Simulation summary

[PBEsol] Bi4Si3O12 in I-43d, +0.8% uniaxial strain along [001]: volume = 14.4 Å³/atom; vs experiment: unstrained Bi4Si3O12 (I-43d): volume = 14.28 Å³/atom (diffraction)
[GFN1-xTB (tight binding)] Mo3ReS8 in Imm2, at 1 GPa (remark: doubtful: it relaxed to a cell whose proportions differ from the given one's by over 8%): volume = 17.4 Å³/atom
[PBE] MgTm4Ni in F-43m, #216: volume = 25.1 Å³/atom
[SevenNet-l3i5 (machine-learned potential)] ordered Hf0.5Zr0.5Se2 in P2_1/m, #11, uniaxial strain ε = -3% along [100]: volume = 23.1 Å³/atom
[PBEsol+D3(BJ)] InGaAsSb in Pmm2, #25: volume = 28.1 Å³/atom
[SevenNet-l3i5 (machine-learned potential)] Na2SeO4 in Fddd, #70: volume = 14.6 Å³/atom; vs experiment: volume = 13.94 Å³/atom (diffraction)
[PBE+D3(BJ)] 1T-HfSe2 in P-3m1, #164, (0001) in-plane biaxial strain of -3%: volume = 23.0 Å³/atom
[PBE] ScGaAl2N4 in Cm, at 2.5 GPa: volume = 11.7 Å³/atom